Calculated properties

Ti6Zn2CN (space group Fm-3m) by r²SCAN => Vzz(Ti) -10.7 ×10²¹ V/m², titanium electric field gradient (EFG) asymmetry parameter 0.00, Ti NQCC (absolute value) 63.7 MHz, highest nuclear quadrupole resonance frequency of titanium 13.6 MHz, Vzz(Zn) 0.00 ×10²¹ V/m², Vzz(C) 0.00 ×10²¹ V/m²
CsPt2Se3 (space group R-3m) by r2SCAN+rVV10 => electron effective mass m* 0.42 mₑ
Na2USnTe4 (space group P2/m) by r2SCAN+rVV10 => hull distance 12 meV/atom, cohesive energy of the solid 3.62 eV per atom, density 5.91 g/cm3
K4PH (space group C2/c) by r2SCAN+rVV10 => electron m* at 2° relative to the c axis 0.39 mₑ, me* along b 1.3 mₑ, effective mass of electrons at an angle of 2° to the normal of the (100) plane 1.9 mₑ
ordered CsSn0.25Ge0.75Cl3 (space group Im-3m) by r2SCAN+rVV10 => Vzz(Cs) 1.24 ×10²¹ V/m², cesium electric field gradient (EFG) asymmetry parameter 0.00, Cs NQCC (absolute value) 0.103 MHz, highest nuclear quadrupole resonance frequency of cesium 0.022 MHz, Vzz(Sn) 0.00 ×10²¹ V/m², Vzz(Ge) -2.21 ×10²¹ V/m²
Y4Cu2AuZn (space group R-3m) by r²SCAN => bulk resistivity times mean free path along the axis where the product is largest 15.5 ×10⁻¹⁶ Ω m²
SrLaO2I (space group Cmcm) by r2SCAN+rVV10 => first-order pressure coefficient of the electronic gap -50.9 meV/GPa, calculated derivative of the band gap with respect to ln V 1.90 eV, calculated change in the smallest direct energy gap per unit volumetric strain 1.94 eV, hydrostatic bulk modulus 37.3 GPa
C15H17N3OS (space group P-1) by r²SCAN => r²SCAN energy gap without spin-orbit interaction 2.68 eV
ordered NaMg0.5Zn0.5Sb (space group Ibam) by r2SCAN+rVV10 => m*_DOS (electrons) 0.40 mₑ, 300 K effective density of conduction-band states NC 6.4e+18 cm^-3, energy distance from the lowest conduction band to the next 0.63 eV, hole effective mass 0.39 mₑ, valence-band density-of-states effective mass 1.6 mₑ, valence band effective density of states Nv at 300 K 5.3e+19 cm^-3
ZrTi4N (space group C2/c) by r²SCAN => unscreened free-electron (Drude) plasma energy 1.74 eV, smallest eigenvalue of the unscreened plasma frequency tensor 1.47 eV, energy of the lowest plasmon mode 16.44 eV, percentage of solar radiation absorbed by an opaque slab 41 %, fraction of daylight transmitted by a 10-nm-thick film 20 %, width of the hyperbolic frequency range 0.00 eV
SrAl2O(BO3)2 (space group R32) by r2SCAN shifted to the HSE06 gap => n(E ⊥ c) at 589 nm 1.55, refractive index along the c axis at 589 nm 1.51
CaCrP2O7 (space group P-1) by r2SCAN+U => Cr 3d orbital occupancy per atom 4.4, centre of gravity of the occupied Cr 3d states with respect to the top of the valence band -1.24 eV, P 3p orbital occupancy per atom 1.1, centre of gravity of the occupied P 3p states with respect to the top of the valence band -7.13 eV, O 2p orbital occupancy per atom 5.1, centre of gravity of the occupied O 2p states with respect to the top of the valence band -4.85 eV
NdPdSb2 (space group P4/nmm) by r²SCAN => average volume per atom 25 Å3/atom; vs observed: volume = 23.91 Å³/atom (diffraction)
USbS (space group P4/nmm) by r²SCAN => NN U–S separation 2.84 Å, nearest-neighbour Sb–Sb distance 2.92 Å
Sr5Pt2Sn (space group I4/mcm) by r²SCAN => Fermi-level DOS including spin-orbit effects 0.55 per eV per atom
CaYAg3 (space group Cmcm) by r²SCAN => absorption cross section per unit volume of a small sphere in water from 400 to 700 nm 41 μm²/μm³, absorption cross section per unit volume of a small sphere in water from 700 to 1350 nm 4.0 μm²/μm³